First-principles data

compound; symmetry; system; expt.; method; remark; result
BaAlCu₂; R3m, No. 160; lattice parameters set to BaMgCu₂ values; -; HSE06; -; calculated band gap 0.0 eV
Cd₄Zn₃S₆Se; R3m, No. 160; +0.5% (0001) biaxial strain; -; Stillinger-Weber (force field); without LO-TO splitting; highest zone-center phonon 444 cm⁻¹
CsSnI₃; I4/mcm, No. 140; -; CsSnI3 (Pnma): volume 43.59 Å³/atom (300 K, diffraction); PBEsol; -; volume 45 Å³ per atom
Na2AgBi; Cmcm; -; -; evGW0@r2SCAN; -; calculated smallest direct gap 0.933 eV
inverse Heusler Fe2CoSi; F-43m; +0.75% biaxial strain in the (001) plane; unstrained Fe2CoSi (inverse Heusler Xa (Hg2CuTi type), F-43m): saturation moment per atom 1.248 μB; SCAN+rVV10; -; magnetic moment 1.3 μB per atom
CaCu2SiS4; I-42m; -; -; PBEsol; without LO-TO splitting; highest zone-center phonon 511 cm⁻¹
Ca₂MgAl₂Se₆; P1, No. 1; -; -; optPBE-vdW; doubtful: the cell and its end members may not have kept one structure; energy of mixing from Mg3Al2Se6 and Ca3Al2Se6 in the R3 structure 33.72 meV/atom
ordered Sr₁.₇₅Ca₀.₂₅As; R3m, No. 160; lattice parameters set to Sr₇CaP₄ values; -; PBEsol; without LO-TO splitting; highest zone-center phonon 190 cm⁻¹
NaGaSeTe; I212121; -; -; PBEsol; -; electron effective mass 0.19 electron masses
BaSrSe₂O₆; R3̄, No. 148; -; -; HSE06; -; elastic Debye temperature 265.2 K
LiZn₂InO₄; I4̄2m, No. 121; -; -; r²SCAN; -; static dielectric constant 9
CaRuO3; Cmcm; -; -; PET-OMAD-S (machine-learned potential); -; bulk modulus 170 GPa